DFT results

- ThPb3 [Pm-3m], (211) surface: PBE surface formation energy 0.58 J/m²
- TlCu2S2 [I4/mmm]: PBE density 6.63 g/cm^3, formation energy with respect to competing phases -11 meV atom⁻¹, cohesion energy 3.29 eV/atom, electronic density of states at the Fermi level N(E_F) 0.56 per eV per atom
- TlSn2Br5 [I4/mcm]: r²SCAN+rVV10 computed E_gap 2.51 eV
- GaNbN2 [R3m], (11-20) surface: HSE06, with the vacuum from r²SCAN+rVV10 ionisation energy calculated with HSE06 3.85 eV, depth of the HSE06 conduction band edge below the vacuum level at the most stable surface 3.08 eV
- Li7Mg2Ga7O16 [P2/m]: r²SCAN E_f -2.27 eV/atom
- Si: silicon with 2 Si and 1 Sn added, structure 813269: our DFT code (PBEsol) energy relative to the initial configuration 1.27 eV
- annealed Ga-doped Ge (Ga content 10^20.45 cm⁻³, growth temperature 900 °C, hydrogen pressure during growth 10^−4 bar, annealing temperature 600 °C): VASP (PBEsol with hybrid band edges) (remark: in holes, at the solubility limit) log10 of the maximum achievable doping in cm⁻³ 20.67
- CoTaTe2 [P3m1]: r²SCAN total magnetic moment per atom 0.00 μB/atom
- nickel diantimonide (NiSb2) [Pnnm]: r²SCAN total magnetic moment per atom 0.00 μB/atom
- ThAl2As2Te2 [P-3m1], (0001) surface: HSE06, with the vacuum from r²SCAN+rVV10 ionisation energy calculated with HSE06 5.17 eV, depth of the HSE06 conduction band edge below the vacuum level at the most stable surface 4.22 eV
- TaIr [Pmma]: r²SCAN density 19.54 g/cm^3, formation energy with respect to competing phases 10 meV atom⁻¹, cohesion energy 8.18 eV/atom, electronic density of states at the Fermi level N(E_F) 0.70 per eV per atom
- CaThGe3 [Pmma]: r²SCAN total magnetic moment per atom 0.00 μB/atom
- NV⁻ center with Sn at a back site in 3C-SiC with 2.1% ¹³C and 2.2% ²⁹Si under (0, 0, +1)% strain: r²SCAN hyperfine tensors in a cluster-correlation expansion free-induction decay time T_2* 0.702 µs, T_2,echo 1.57 ms
- ZrCuAu2 [Fm-3m], (210) surface: r²SCAN surface formation energy 1.52 J/m²
- BiZnO2Cl [P4mm]: r²SCAN+D4 E_f -1.51 eV/atom
- Rb4CuCl5 [C2/m]: r²SCAN+rVV10 V/N 34.3 Å³/atom
- SnSe, doped with 10^18.85 cm⁻³ Na, grown at 300 °C with anion share 1: VASP (PBEsol with hybrid band edges) decimal logarithm of the hole number density per cubic centimetre 18.85, log10 of the compensating charge density in cm⁻³ 12.03, supersaturation in energy terms -0.137 eV
- Nb5Ga4(11-22) surface [P6_3/mcm]: r²SCAN surface formation energy 2.09 J/m²
- ErNiGe3 [Cmmm]: r²SCAN V/N 17.6 Å³/atom
- +1.5% strained Rh3Au/Re/Ir(111) surface at 110 °C: VASP (RPBE) lowest ΔE for place exchange with the second layer 0.86 eV, M-CO stretch of top-site CO 435 cm-1, C–O stretching frequency of atop CO 2024 cm-1
- SiO2-STF at T = 310 K and P = 2.2 bar, 20% Xe in Kr, desorption at 0.02 bar: VASP (rev-vdW-DF2) deliverable capacity 0.831 mmol/g, proportion of the adsorbed gas released 79.0 %
- Ho2NiAgSb2 [P-4m2]: PBEsol E_f -0.73 eV/atom
- LaPd2Ga [Pnma]: r²SCAN density 8.81 g/cm^3, formation energy with respect to competing phases -23 meV atom⁻¹, cohesion energy 4.64 eV/atom, electronic density of states at the Fermi level N(E_F) 0.47 per eV per atom
- TiWRu2P2 [P2_1/m]: r²SCAN (remark: the magnetic order is undecided) largest site-resolved magnetic moment 0.28 μB, magnetic polarization J 0.05 T, magnitude of the spin polarization at the Fermi level 4 %, lowest energy among non-FM spin configurations, referenced to FM 5.4 meV per magnetic atom
- ScOs3B4 [Cmcm]: r²SCAN density 12.82 g/cm^3, formation energy with respect to competing phases 27 meV atom⁻¹, cohesion energy 7.14 eV/atom, electronic density of states at the Fermi level N(E_F) 0.20 per eV per atom
- Li4Sr3AlP2 [R3m]: r²SCAN density 2.60 g/cm^3, cohesion energy 2.85 eV/atom, electronic density of states at the Fermi level N(E_F) 0.317 per eV per atom
- Sr3Al2Sn2 [Immm]: PBE total magnetic moment per atom 0.00 μB/atom
- Cu: the Cu(100) surface with 1 Cu, 1 O and 1 H added, structure a1092b: our DFT code (PBEsol) energy relative to the initial configuration -0.71 eV
- KSn2H [P3m1]: r²SCAN+rVV10 density 4.14 g/cm^3, cohesion energy 2.76 eV/atom
- perovskite barium zirconium sulfide [Pnma]: HSE06 computed E_gap 1.80 eV [expt.: band gap 1.94 eV (powder)]
- NaCl-type vanadium monohydride: r²SCAN+rVV10 density 5.76 g/cm^3, cohesion energy 3.85 eV/atom, electronic density of states at the Fermi level N(E_F) 0.78 per eV per atom [expt.: VH (phase not stated): density 5.4 g/cm³]
- +0.4%-strained Si with [Ga] = 4 × 10¹⁴ cm⁻³: VASP (r²SCAN) (remark: the next with an even envelope) energy separation to the next level 29.6 meV